Simulation summary

We ran PBE on a neutral C interstitial in fcc Ir in Fm-3m (27-atom cell) and found that its largest host-atom relaxation distance is 0.111 Å.
We ran PBE+D3 on neutral V_Br in rock-salt BrLi in Fm-3m (54-atom host supercell) and found that its total spin moment ms of the cell is 1 μ_B and its maximum atom-resolved spin moment is 0.007 μ_B.
We ran PBEsol on the (010) surface of InGaAl2Sb4 in Cm (4.4 Å film) and found that its ionization potential is 4.98 eV.
When an atomically thin sheet of HfSTe is calculated with LDA, the E_vac − EF is 5.01 eV.
When CdCl3Cs2F in I4mm is calculated with PBE+D3(BJ), the CBM effective mass is 0.53 m_0.
We ran PBE on neutral V_K (12-fold site) in Cl7K3Mn2 in I4/mmm (24-atom host supercell) and found that its mean outward NN displacement Δr around the defect is 0.015 Å and its largest host-atom relaxation distance is 0.124 Å.
When Al_Si in HfMgO7Si2 in C2 (1-in-6 replacement) is calculated with HSEsol, the computed maximum gap around the Fermi energy is 4.679 eV, the computed highest occupied to lowest unoccupied eigenvalue gap is 1.706 eV, the total spin moment ms of the cell is 1 μ_B and the maximum atom-resolved spin moment is 0.386 μ_B.
When the (11-20) AlCo2Si2 surface in P-3m1 (thickness t = 7.8 Å) is calculated with revPBE, the DOS near EF (about ±0.2 eV) is 0.550 states/eV per atom.
When the (010) Si4TiV surface in P2_1/m (thickness t = 3.6 Å) is calculated with PBE, the surface energy is 1.58 J/m².
When an atomically thin sheet of FISr is calculated with PBEsol, the mean in-plane stiffness (2D Young's modulus) is 50.16 N/m.
When the (001) rock-salt NY surface (thickness t = 14.6 Å) is calculated with HSE06@PBE, the computed minimum direct band gap is 1.327 eV. In the lab, bulk NY (Fm-3m) shows a smallest direct gap of 1.45 eV (powder, optical absorption edge).
We ran PBEsol on the (110) surface of Fe2PtPd in Pmmm (8.7 Å film) and found that its DOS near EF (about ±0.2 eV) is 0.892 states/eV per atom, its spin polarisation near the Fermi level is -60.50 % and its maximum atom-resolved spin moment is 3.066 μ_B.
When the (100) surface of B2AlN3 in I-4m2 (6.8 Å film) is calculated with PBE, the surface energy is 2.01 J/m².
We ran RPBE on the (11-20) SeTeZn2 surface in P3m1 (thickness t = 4.1 Å) and found that its computed VBM–CBM gap is 2.98 eV. Experimentally, bulk ZnSe0.5Te0.5 (alloy, F-43m) has a band gap of 2.12 eV.
When neutral V_O in delafossite CuInO2 in R-3m (28-site supercell, all Δμ = 0 relative to the elemental phases) is calculated with PBEsol, the defect formation enthalpy ΔHf is 3.72 eV.
When an atomically thin sheet of GeIn2Te4 in R3m (2 layers thick) is calculated with LDA, the DOS near EF (about ±0.2 eV) is 0.245 states/eV per atom.